Simulation summary

1. spinel zinc gallate: r2SCAN clamped-ion permittivity ε$_{∞}$ computed with the r2SCAN functional 3.84 [measured: electronic permittivity 3.78 (single crystal, infrared ellipsometry)]
2. Ta$_{4}$Mo$_{3}$ in C2/m: the Boltzmann equation for a metal (r2SCAN, scaled by Ziman's formula, with PBEsol's spin-orbit correction) phonon-limited resistivity at 77 K from the Ziman formula (r2SCAN, including any spin-orbit correction) 1.49 μΩ-cm
3. Mn$_{4}$Fe$_{2}$Ga$_{3}$ in C2/m: r2SCAN (remark: the magnetic order is undecided) site magnetic moment (max.) 3.71 Bohr magnetons, saturation magnetisation μ_0M_s 0.57 T, magnitude of the spin polarization at the Fermi level 8 %, energy by which FM order is favored over the best competing order -59 meV per magnetic atom
4. monoclinic potassium holmium double tungstate: HSE06 (remark: 4f levels left out) theoretical E$_{g}$ 5.21 eV